r²SCAN gives V_Ga in β-Ga2O3 (C2/m) (on Ga bonded to 4 O at 1.84 Å on average, magnetization 3 μB per cell at charge +2 and 2 μB per cell at charge +1) (remark: the same atoms are lower as another defect; the spin is unsure; one charge would lose its carrier to a band; this method missed its lab check) a (+2/+1) charge transition level above the VBM of -0.01 eV and a (+2/+1) charge transition level below the CBM of 3.03 eV.
rev-vdW-DF2 predicts that Ta((CH3)3CN)(NH3) adsorbed on N-terminated ε-TaN(10-11) has a net atoms-in-molecules (AIM) charge of the adsorbate of 0.46 e, a work function change upon adsorption at one adsorbate per 1.12 nm² of -1.49 eV and a top harmonic vibrational frequency of the adsorbed species of 3440 cm-1.
LDA on r2SCAN+rVV10 geometries gives a freestanding (111)-oriented brookite (Pbca) TiO2 film 3 cation layers thick (9.2 x 5.4 x 5.1 Å reference cell for hkl, uncovered surfaces) (remark: not checked against measurements; these methods wrongly put other TiO2 phases below rutile) an energy difference ΔE relative to the bulk tetragonal rutile (P42/mnm) phase of 390.6 meV per cation and a bulk transformation energy from rutile (P42/mnm) to the polymorph from which the slab was cut of -31.7 meV per cation.
B2GP-PLYP-D3(BJ)//ωB97X-D3(BJ) predicts that the gas-phase dissociative ionization e⁻ + GaCl3(NMe3) → GaCl2(NMe3) + Cl⁺ + 2 e⁻ (remark: not checked against measurements) has a 0 K thermochemical threshold energy of 17.45 eV.
r2SCAN on r2SCAN+rVV10 geometries gives a surface Ir atom (bonded to O and 9 Ir, and to Ge of the adsorbate; 1.2 Å below the adsorbate-free surface's top heavy atom; one of 3 alike) beside reacted GeCl4 (split into ClGe (on Ir) and 3 × Cl (on Ir)) on Ir(111), with a quarter layer of O in fcc hollows (2×2) (coverage 0.98 per nm²) (remark: other products may be lower) a Bader effective charge of iridium in the ground state of 0.11 e and a q_Bader(Ir) with the core hole (hole charge included) of -0.04 e.
r2SCAN with HSE06 band edges gives Li on Zn's site in wurtzite ZnO (P63mc) (remark: a further charge may be stable; this method missed its lab check) a highest thermodynamically stable charge state of 0.00 e and a lower limit of the stable charge states of -1 e.
r2SCAN+rVV10//rev-vdW-DF2 gives AlB2-type NbB2 (remark: not checked against measurements) a formation energy per atom of -0.8 eV atom⁻¹. As measured, it has a formation enthalpy of -255.9 kJ/mol, or -0.8841 eV/atom (298 K, fluorine bomb calorimetry).
ωB97M-V//ωB97X-D3(BJ) gives the gas-phase ligand exchange Mo(CH2CHCH2)Cp(CO)2 + AlH3 → MoHCp(CO)2 + AlH2(CH2CHCH2) an Eckart transmission coefficient for the highest-energy transition state at 100 °C of 1, an Eckart transmission coefficient for the highest-energy transition state at 200 °C of 1, an Eckart transmission coefficient for the highest-energy transition state at 300 °C of 1 and an Eckart transmission coefficient for the highest-energy transition state at 400 °C of 1.
r2SCAN-D4//ωB97X-D3(BJ) predicts that the reaction MoF2(NH2)(g) → MoF2(g) + NH2(g) (remark: not checked against measurements) has a dissociation energy at 0 K of 3.66 eV.
RPBE//r2SCAN+rVV10 gives the etch step (*N)2SiF2 + CH3F(g) → (*N)SiF3 + *N(CH3) (CH3F breaking the Si-N back bond; once the site has reacted with 1 HF) on a-Si3N4 (4.3 F nm⁻², 4.3 NH nm⁻²) (Si site with initial bond lengths Si-F 1.58, 1.58 Å and Si-N 1.72, 1.74 Å, breaking the 1.72 Å bond, 1.16 nm² cell) (remark: not checked against measurements; one patch of a glass that a learned potential made; one site of one small amorphous model; the surface is metastable, as it has a lower form) an initial-state adsorption energy Ead (negative for binding) of 0.05 eV and a reaction energy from separated reactants to product at the most favorable site found of -0.78 eV.
r²SCAN predicts that Nb in bcc Mo at the Σ = 3 symmetric tilt boundary, GB plane (112), rotation axis [1-10] (solute at the Mo site with the most free volume, 1 atom per 0.73 nm²) (remark: this method missed its lab check) has an E_seg relative to a substitutional site in bulk Mo (negative if bound) of 0.04 eV.
ωB97M-V//PBE0-D3(BJ) in PySCF predicts that the gas-phase reaction SeBr2 + H2O → SeBr(OH) + HBr (remark: not checked against measurements) has a ΔH_298K for the reaction of 56.3 kJ mol⁻¹.
r²SCAN gives F_i in a-In-Ga-Zn-O (In:Ga:Zn = 1:1:4) (charge -1, as a fluoride ion, with F bonded to Zn at 2.24 Å, In at 2.28 Å, In at 2.32 Å, In at 2.59 Å) (remark: a learned potential made the glass) a largest harmonic vibrational wavenumber with only the defect atoms free to move of 333 cm-1 and a q_Bader of that F of -0.81 e.
dielectric-dependent r2SCAN hybrid on r2SCAN geometries predicts that Mg dopant on the Ga sublattice at the As-core Lomer dislocation (pure edge) in GaAs (F-43m) (Burgers vector 1/2⟨110⟩, line along ⟨110⟩, glide plane (001), core structure: 5/7 ring, one defect per 16.0 Å of line) (remark: the same calculation in r2SCAN missed its lab check in Si; includes the potential of a charged line, which depends on the cell; the crystal between the cell's cores is strongly sheared) has a dislocation binding energy of the defect with charge -1, positive if attractive of 1.28 eV.
transition-state theory on rev-vdW-DF2//r2SCAN+rVV10 gives the reaction hexyne → C6H9* + H* (by C-H scission, on the surface's metal atoms; hexyne = 3-hexyne) on clean TiN(100) (1.16 nm² supercell, gas pressure 10 Pa) (remark: this method missed its lab check on sticking probabilities; assumes that the H is carried off) a log10 of the site-normalised net rate (s⁻¹) at 150 °C, parallel reactions not considered of -4.1, a log10 of the site-normalised net rate (s⁻¹) at 250 °C, parallel reactions not considered of -3.4, a log10 of the site-normalised net rate (s⁻¹) at 350 °C, parallel reactions not considered of -2.8 and a log10 of the site-normalised net rate (s⁻¹) at 450 °C, parallel reactions not considered of -2.4.
rev-vdW-DF2 predicts that the (211) face of CuAl2 (I4/mcm) (outer planes as cut: Cu/Al/Al/Al at depths of 0.0/0.2/0.5/0.7 Å, axes: 6.0 × 6.0 × 4.9 Å) (remark: not checked against measurements) has an electron work function of 4.3 eV.